Simulation summary

At the DSH level, half-Heusler RuTeZr (ε_[111] = +2.4%, uniaxial) shows a computed minimum direct band gap of 1.384 eV.
At the HISS level, yttrium orthoniobate (P2/c) (ε_[100] = +2.4%, uniaxial) shows a computed minimum direct band gap of 6.283 eV, a strain energy Es of 5.721 meV per atom and an applied uniaxial stress (σ > 0 for tension) of 6.404 GPa. Experimentally, unstrained YNbO4 (C2/c) has a band gap of 4.1 eV (powder, absorption edge and luminescence excitation).
At the DD-r2SCANH level, PtS3Se3Sn2 (Cm) (-1% equibiaxial strain in (001)) shows a computed minimum direct band gap of 1.930 eV.
At the HSE06 hybrid DFT level, CdAs2 (I4122) (-0.8% uniaxial strain along [001]) shows a computed minimum direct band gap of 1.533 eV, a strain energy Es of 0.319 meV per atom and an applied uniaxial stress (σ > 0 for tension) of -0.521 GPa.
According to HSE06 hybrid DFT, cadmoselite (cadmium(II) selenide) (ε_[11-20] = -2.25%, uniaxial) has a computed minimum direct band gap of 1.486 eV. Experiment gives unstrained CdSe (hexagonal, P63mc) a band gap of 1.74 eV.
According to HSE06 hybrid DFT, hexagonal zinc telluride (P6_3mc) (+3.6% shear deformation between [11-20] and [0001]) has a computed minimum direct band gap of 2.217 eV. When ZnTe (P63mc) is measured, the band gap is 2.3 eV (nanostructure, micro-photoluminescence of single nanowires at room temperature).
At the GW (G0W0 from HSE06) level, Be3CdZn2S6 (P3m1) shows a computed minimum direct band gap of 3.480 eV.
According to AM05, ordered AlSb0.25P0.75 (P2_1) has a computed minimum direct band gap of 0.573 eV.
At the HSE06 hybrid DFT level, Ag2MgS4Sn (P-42m) (biaxially strained by -3% in the (001) plane, cell otherwise fixed) shows a computed minimum direct band gap of 1.738 eV, a strain energy Es of 16.70 meV per atom and a ⟨σ∥⟩ (tension positive) of -3.957 GPa.
At the DD-PBE0+SOC level, Br4LiY (C2/m) shows a computed minimum direct band gap of 5.481 eV.
According to optPBE-vdW, Na2O4Pd3 (Immm) (ε_[001] = +2%, uniaxial) has a computed minimum direct band gap of 0.280 eV.
According to HSE06 hybrid DFT, Cl8Hg2PdRb2 (C2/m) (+2.25% shear deformation between [010] and [001]) has a computed minimum direct band gap of 3.391 eV.
At the rev-vdW-DF2 level, cubic caesium silver bismuth chloride (-1.6% equibiaxial strain in (001)) shows a computed minimum direct band gap of 2.650 eV.
According to r2SCAN meta-GGA, BaO2S2SrZn2 (P3m1) has a computed minimum direct band gap of 3.001 eV.
At the EV93 level, F4H2Hg (C2/m) (under 6 GPa pressure) shows a computed minimum direct band gap of 3.059 eV.
According to HSE03, Rb3YCl6 (R-3) (on the lattice of Rb3YBr6) has a computed minimum direct band gap of 5.907 eV.
According to r2SCAN0, Al4GaInSb6 (P3m1) has a computed minimum direct band gap of 1.632 eV.
At the HSE06 hybrid DFT level, CsKLi2Se2 (P4mm) shows a computed minimum direct band gap of 3.360 eV.
At the HSE12 level, ordered PbS0.5Se0.5 (P-4m2) shows a computed minimum direct band gap of 1.313 eV. Experiment gives PbS0.5Se0.5 (alloy, Fm-3m) a band gap of 0.33 eV (300 K).
At the HLE17 level, ordered Mg0.75Zn0.25O (Pmm2) (under 12 GPa pressure) shows a computed minimum direct band gap of 4.489 eV.
According to DD-PBE0, HfZr2SSe5 (P3m1) has a computed minimum direct band gap of 1.608 eV.
According to HSE06+D3, Bi2Br4ClI (Cm) has a computed minimum direct band gap of 3.562 eV.
According to HSE06 hybrid DFT, GaIrMgTi (F-43m) (same cell size and shape as MgTiIrAl) has a computed minimum direct band gap of 1.730 eV.
At the LC-ωPBE level, As2Na2Th (P-3m1) (biaxially strained by +2.4% in the (11-20) plane, cell otherwise fixed) shows a computed minimum direct band gap of 6.423 eV, a strain energy Es of 10.31 meV per atom and a ⟨σ∥⟩ (tension positive) of 2.491 GPa.